Calculated properties

Formula; Symmetry; Case; Functional; Remark; Result; measured
Sr2CuAgP2; P-6m2; -; SCAN; doubtful: the gap is so narrow that the bands may be inverted; conduction-band effective mass 0.70 m0; -
Ba4N2HI; R-3m; +2.25% uniaxial strain along [0001], other dimensions held; WC; -; calculated minimum direct band gap 1.223 eV; -
Pb₃Zn₂Te₅; I4̄m2, No. 119; -; DFT (PBEsol); -; volume 38 Å³/atom; -
Mg₂CdZn₂Te₅; R3m, No. 160; -; MS0; -; conduction-band effective mass 0.13 m0; -
NaCuF₂; R3̄m, No. 166; -; hybrid DFT (HSE06); -; formation energy -2.1 eV per atom; -
SrCaPt₂Ga; Imm2, No. 44; -0.5% biaxial strain in the (010) plane; HSEsol; -; "density of states N(E) averaged over approximately EF ± 0.2 eV 0.278 states/eV per atom; ΔE vs. the undeformed cell 0.539 meV atom⁻¹; average in-plane normal stress (+ tensile, − compressive) -0.778 GPa"; -
Si5Ge3Sn2; R3m; -; DFT-LDA; -; formation energy 0.1 eV per atom; -
PdAgO₂; Pmmm, No. 47; +2% biaxial strain in the (001) plane; DFT (r2SCAN); without LO-TO splitting; highest phonon wavenumber at q = 0 (without LO–TO splitting) 545 cm⁻¹; -
Al₂ZrTi; P4mm, No. 99; -; WC; -; "density of states N(E) averaged over approximately EF ± 0.2 eV 0.895 states/eV per atom; average vF 2.971 10⁵ m/s"; -
Al₅P₄Sb; I4̄, No. 82; -4.5% biaxial strain in the (001) plane; hybrid DFT (HSE06); -; calculated energy band gap 1.6 eV; -
VS; Pnma; -; hybrid DFT (HSE06); -; volume 13 Å³/atom; volume = 14.11 Å³/atom (diffraction)
KAuF₆; R3̄m, No. 166; -; DFT (PBEsol); -; volume 16 Å³/atom; volume = 14.83 Å³/atom (diffraction)
Hf2PtS3Se3; P3m1; -; r2SCAN+rVV10; -; calculated minimum direct band gap 1.497 eV; -
InS; Pnnm; +1% biaxial strain in the (100) plane, other dimensions held; DFT (PBEsol); -; "lowest zone-center optical phonon frequency (negative if imaginary) 41.83 cm⁻¹; average high-frequency dielectric constant 10.40; mean long-wavelength refractive index 3.225"; -
bronze-phase TiO₂; -; +1% uniaxial strain along [010], other dimensions held; DFT (PBEsol); -; "lowest zone-center optical phonon frequency (negative if imaginary) 109.4 cm⁻¹; average high-frequency dielectric constant 6.096; mean long-wavelength refractive index 2.469"; "unstrained TiO2 (anatase, I41/amd): refractive index = 2.554 (at 589 nm); unstrained TiO2 (rutile, P42/mnm): electronic permittivity = 7"
HfZn₂Ga; F222, No. 22; -; hybrid DFT (HSE06); -; volume 17 Å³/atom; -
In₃Ga₂AsP₄; R3m, No. 160; -; DFT (r2SCAN); without LO-TO splitting; highest phonon wavenumber at q = 0 (without LO–TO splitting) 366 cm⁻¹; -
Ti₂NbBi; P4/mmm, No. 123; -; HSE12s; -; "density of states N(E) averaged over approximately EF ± 0.2 eV 0.690 states/eV per atom; average vF 3.798 10⁵ m/s; G_VRH 68.52 GPa; Young's modulus (Voigt–Reuss–Hill average) 176.0 GPa; elastic stiffness constant C11 220.2 GPa; elastic stiffness constant C12 96.95 GPa"; -
SnSi₃CGe₃; Pmm2, No. 25; -; SCAN; -; hole eff. mass (directional harmonic avg.) 0.131 m0; -
Y4ZrNbZn6; C2/m; -; DFT (r2SCAN); without LO-TO splitting; highest phonon wavenumber at q = 0 (without LO–TO splitting) 195 cm⁻¹; -
CaO2; C2/c; +2% uniaxial strain along [010]; r2SCAN+D4; -; static dielectric constant κ 9; -
GaInAsSb; P3m1, No. 156; -; DFT (PBEsol); -; volume 28 Å³/atom; -
Zn₂Ga₃AlO₈; R3̄m, No. 166; -3% biaxial strain in the (0001) plane; hybrid DFT (HSE06); -; calculated minimum direct band gap 5.069 eV; -
La₂AgC; R3̄m, No. 166; on the lattice of Y2AgC; DFT (r2SCAN); -; "density of states N(E) averaged over approximately EF ± 0.2 eV 0.698 states/eV per atom; average vF 3.100 10⁵ m/s; direction-averaged Drude plasma frequency 3.379 eV; Drude ħω_p (ab-plane component) 3.870 eV; ωp ∥ c 2.073 eV; directionally averaged resistivity–mean free path product 16.78 10⁻¹⁶ Ω m²"; -
LiAgTa2O6; R3; -; hybrid DFT (HSE06); -; "largest normal-mode wavenumber at the simulation cell's Brillouin-zone center 942.5 cm⁻¹; LiTaO₃–AgTaO₃ mixing energy (R3c endmembers as reference) 26.17 meV atom⁻¹"; -
Ga₃InN₄; R3m, No. 160; -; hybrid DFT (HSE06); -; calculated minimum direct band gap 1.718 eV; In0.25Ga0.75N (alloy, wurtzite, P63mc): band gap = 2.71 eV (film, spectroscopic ellipsometry)
Zr₃Ti₃CoSe₂; P6̄2m, No. 189; -; SevenNet-0 (machine-learned potential); -; bulk modulus B 104 GPa; -
Na2Al2STeSe2; C2; on the lattice of Ag2Al2STeSe2; DFT (r2SCAN); -; static dielectric constant κ 7; -
ZrFe₄Au; F4̄3m, No. 216; -; SCAN+rVV10; -; formation energy -0.3 eV per atom; -
Ca₄Cu₄SbAs₃; I4mm, No. 107; at 20 GPa; DFT-LDA; -; density of states N(E) averaged over approximately EF ± 0.4 eV 0.152 states/eV per atom; -
VPt₂; Cmcm, No. 63; -; DFT (r2SCAN); -; formation energy -0.5 eV per atom; VPt2 (Immm): formation enthalpy = -111.6 kJ/mol, or -0.3856 eV/atom (direct synthesis calorimetry at 1473 K)
PbSnSTe; P21/m; -; SOGGA11; -; formation energy -0.4 eV per atom; -